Within rev-vdW-DF2, Mo4S4SeTe3 [P3m1, No. 156] (-1% (0001) biaxial strain) is found to have a volume of 20.5 Å3/atom.
Within PBE, Ba5Si3 [I4/mcm, No. 140] is found to have a volume of 37.8 Å3/atom. In experiments on Ba5Si3 (P4/ncc), the volume is 36.77 Å³/atom (diffraction).
LaYS3 (lanthanum yttrium sulfide) [P3m1, No. 156] was studied in MACE-MPA-0 (machine-learned potential), where its volume equals 25.4 Å3/atom.
Within revTPSS, TaNbC [P3m1] is found to have a volume of 13.9 Å3/atom.
Within PBE, Tm2Co3PtSi4 [P-4m2] is found to have a volume of 15.0 Å3/atom.
ScLuO3 [R-3c, No. 167] was studied in LDA, where its volume equals 12.7 Å3/atom.
Within LDA, ordered Cd0.75Zn0.25S [P3m1, No. 156] is found to have a volume of 22.4 Å3/atom.
Within CHGNet 0.3.0 (machine-learned potential), Ti5CN4 [I4/m, No. 87] (+0.8% (001) biaxial strain) is found to have a volume of 9.8 Å3/atom.
Within PET-OMat-S (machine-learned potential), ordered Ge0.25Si0.75 [R3m, No. 160] (-3% (0001) biaxial strain) is found to have a volume of 20.1 Å3/atom.
W2AuAl5 [P4/mmm] (+1% biaxial strain in the (001) plane) was studied in PBE, where its volume equals 15.9 Å3/atom.
LaIrSi3 [I4mm, No. 107] (-2% (001) biaxial strain) was studied in PBEsol, where its volume equals 17.3 Å3/atom. Measurements on unstrained LaIrSi3 (I4mm) find a volume of 18.04 Å³/atom (diffraction).
KSrLaTeO6 [F-43m] was studied in r²SCAN, where its volume equals 15.0 Å3/atom.
Within PET-MAD-S 1.6 (machine-learned potential), TiVN2 [Pmm2] is found to have a volume of 9.1 Å3/atom.
Mg3Pb5S7Se [R3m, No. 160] (+0.8% (0001) biaxial strain) was studied in PBEsol, where its volume equals 23.0 Å3/atom.
Within rigid-ion Morse (force field), GeO2 (germanium dioxide) [Fm-3m, No. 225] is found to have a volume of 8.9 Å3/atom. In experiments on GeO2 (P42/mnm), the volume is 9.21 Å³/atom (diffraction).
ordered RuGe0.25Si0.75 [R3, No. 146] (uniaxial strain ε = +0.75% along [0001]) was studied in r²SCAN, where its volume equals 13.5 Å3/atom.